Simulation summary

Measurements on MgZn2O3 (alloy, P63mc) find a band gap of 3.99 eV (film, optical transmission). Within DSH, the magnesium zinc oxide MgZn2O3 (P3m1, no. 156) (uniaxial strain ∥ [11-20]: +2.4%) is found to have a calculated bandgap of 4.40 eV.
hexagonal perovskite BaNiO3 was studied in PBEsol+DMFT, where its calculated bandgap equals 1.93 eV.
C12H16CdN2O8 (C2/m) (at 1.5 GPa) was studied in DFT (LDA), where its calculated bandgap equals 3.05 eV.
NbV4Ni (F-43m) was studied in hybrid DFT (HSE06), where its calculated bandgap equals 0.00 eV.
Cu4ZnCdGe2S2Se6 (Cm) (at 3 GPa) was studied in hybrid DFT (HSE06), where its calculated bandgap equals 1.21 eV.
Fe5Co6Pb (Immm) was studied in hybrid DFT (HSE06), where its calculated bandgap equals 0.00 eV.
Within DSH, the sodium lithium chromium fluoride NaLi2CrF6 (R-3, no. 148) (at the lattice parameters of NaLi2MoF6) is found to have a calculated bandgap of 12.09 eV.
HfFeAl5 (P4/mmm) was studied in rVV10, where its calculated bandgap equals 0.00 eV.
the palladium mercury oxide Pd4HgO8 (R-3m, no. 166) was studied in DFT (LDA), where its calculated bandgap equals 0.00 eV.
Within DFT (r2SCAN), the palladium boride Pd2B (P63/mmc, no. 194) is found to have a calculated bandgap of 0.00 eV.
the Mg-Zn compound Mg7Zn (P-6m2, no. 187) (under uniaxial strain of +1% in the [1-100] direction, other dimensions fixed) was studied in HSE12s, where its calculated bandgap equals 0.00 eV.
VSi2C3 (Cmc21, no. 36) was studied in DFT (r2SCAN), where its calculated bandgap equals 0.00 eV.
Within HSE12, Sn2GeSi5 (Imm2) is found to have a calculated bandgap of 0.78 eV.
Within DFT (PBEsol), the Ag-Al compound Ag3Al5 (Cm, no. 8) (ε_biax = -1% in the (001) plane) is found to have a calculated bandgap of 0.00 eV.
Zr5In (Cmmm) was studied in vdW-DF-C09, where its calculated bandgap equals 0.00 eV.
CsRb3P2Br10 (Pmm2, no. 25) was studied in HLE16, where its calculated bandgap equals 2.87 eV.
V7Pt (I4/mmm) was studied in DFT (r2SCAN), where its calculated bandgap equals 0.00 eV.
Be3Zn3S4Te2 (P3m1, no. 156) (ε_biax = -1.5% in the (0001) plane) was studied in r2SCANh, where its calculated bandgap equals 2.40 eV.
Sr3Al2Sn4 (C2/m) was studied in DFT (LDA), where its calculated bandgap equals 0.00 eV.
AgSnGaF6 (P3) (+0.75% biaxial strain in the (0001) plane) was studied in hybrid DFT (HSE06), where its calculated bandgap equals 5.04 eV.
Bi3SbS3 (P21/m, no. 11) (ε_biax = -2% in the (100) plane) was studied in revM06, where its calculated bandgap equals 2.32 eV.
When unstrained Al2SiO5 (kyanite, P-1) is measured, the band gap is 9.4 eV (300 K, normal-incidence specular reflectance). kyanite (Al2SiO5) (P-1, no. 2) (-3.6% (100) biaxial strain, out-of-plane dimension fixed) was studied in HSEsol, where its calculated bandgap equals 8.30 eV.
Rb2LiScH6 (Fm-3m) was studied in hybrid DFT (HSE06), where its calculated bandgap equals 4.13 eV.
Within DD-r2SCANH, C16H10ZnN4S4 (C2, no. 5) (+2% (010) biaxial strain, out-of-plane dimension fixed) is found to have a calculated bandgap of 4.90 eV.
Ga2Al2BP5 (R3m, no. 160) was studied in hybrid DFT (HSE06), where its calculated bandgap equals 1.74 eV.
Within hybrid DFT (HSE06), VCrC (P-31m) (on the lattice of VCrN) is found to have a calculated bandgap of 0.00 eV.
Y2Zr6SO (Fm-3m) was studied in DFT (PBEsol), where its calculated bandgap equals 0.00 eV.
the zirconium nickel germanide ZrNiGe4 (P4/mmm, no. 123) (ε_biax = -2% in the (001) plane) was studied in DFT (r2SCAN), where its calculated bandgap equals 0.00 eV.
In the lab, unstrained AgInSe2 (I-42d) shows a band gap of 1.19 eV (optical transmission edge). tetragonal AgInSe2 (ε_biax = +1% in the (110) plane) was studied in PBE0, where its calculated bandgap equals 1.56 eV.
the hafnium iridium silicide Hf2IrSi2 (P4/mbm, no. 127) was studied in hybrid DFT (HSE06), where its calculated bandgap equals 0.00 eV.
Within M08-HX, SbGa3S4Te2 (Cm, no. 8) is found to have a calculated bandgap of 3.47 eV.
In the lab, Mg2GeO4 (spinel, Fd-3m) shows an optical gap of 5.1 eV (film, spectroscopic ellipsometry). Within hybrid DFT (HSE06), Mg2GeO4 (I-42d, no. 122) is found to have a calculated bandgap of 5.15 eV.